Computed values

In experiments on MnF2 (P42/mnm), the band gap is 9.0 eV (rutile).
Task: estimate the DFT-PBEsol result for rutile-type MnF2.
Answer: calculated maximum gap around the Fermi energy 2.063 eV and calculated highest occupied to lowest unoccupied eigenvalue gap 2.063 eV

When undoped Na2Zn2S3 (C2/c) is measured, the band gap is 3.6 eV (powder, diffuse reflectance).
Task: estimate the DFT-PBE result for a Pb-on-Na substitution in Na2Zn2S3 in P2_1/c, No. 14 (1 in 8).
Answer: calculated maximum gap around the Fermi energy 1.927 eV and calculated highest occupied to lowest unoccupied eigenvalue gap 0.327 eV

In experiments on undoped AlN (adamantine, P63mc), the band gap is 6.2 eV (300 K).
Q: What does DFT-HSE06 give for a neutral N interstitial in layered hexagonal AlN in P63/mmc (48-atom cell)?
A: The calculated maximum gap around the Fermi energy is 2.425 eV, the calculated highest occupied to lowest unoccupied eigenvalue gap is 1.980 eV, the net spin magnetisation per cell is 1 Bohr magnetons and the maximum local spin moment is 0.198 Bohr magnetons.

Q: What does HSEsol give for a S-on-P substitution in a sheet of Zn2PI (1 in 9) (remark: doubtful)?
A: The calculated maximum gap around the Fermi energy is 1.037 eV.